DFT results

LaCu₂Ge₂ in I4/mmm by WC => mean atomic volume 17.7 Å3/atom
spinel HgCr₂S₄, under uniaxial strain of -3% in the [110] direction by PET-OMat-S (machine-learned potential) => mean atomic volume 19.5 Å3/atom
CuP2VSe6 in C2 by rev-vdW-DF2 => magnetic moment per atom 0.20 μB per atom
Ti₄HfCN₄ in R3m by LDA => lattice parameter along the a axis 3.016 Å, unit cell dimension c 36.80 Å, crystallographic density D_x 7.527 g/cm³, avg. NN distance r_NN 2.120 Å, shortest C nearest-neighbour distance 2.111 Å, d_max from C to its first coordination shell 2.115 Å
Rb₃FeSn₂O₇ in C2/c by PBE+U => mean atomic volume 21.9 Å3/atom
GaInAsSb in R3m by PBE => minimum optical phonon frequency ω_min at the Γ point (imaginary modes negative) 43.26 cm^-1
AgBiPCl, ultrathin sheet, in-plane strain: +1%, biaxial by PBEsol (remark: doubtful) => ionisation energy 4.00 eV
zinc-blende InSb in F-43m, +3% biaxial strain in the (001) plane by PET-OMat-S (machine-learned potential) (remark: without LO-TO splitting) => highest optical phonon frequency at Γ 157 cm^-1 [experiment: unstrained InSb (zincblende, F-43m): highest zone-centre phonon 179.6 cm⁻¹ (300 K, polarized micro-Raman)]